Computed values

Li3NbO4 in Pmn2_1
functional: r²SCAN
static dielectric constant ε_0: 6
experimental value: Li3NbO4 (phase not stated): static permittivity 15.8 (ceramic, at microwave frequency, sintered at 930 °C for 2 h)

SrY4As4 in I4/mmm
functional: r2SCAN+rVV10
calculated band gap: 0.0 eV

Bi2WO6 in Fmm2
functional: a calculation of effective masses (r2SCAN on HSE06's structure, without spin-orbit coupling)
remark: or more
effective electron mass m_n* in the direction of largest mass: 50 mₑ

α-PdCl2
functional: r2SCAN+rVV10
atomic volume: 22 Å^3/atom
experimental value: volume 23.33 Å³/atom (diffraction)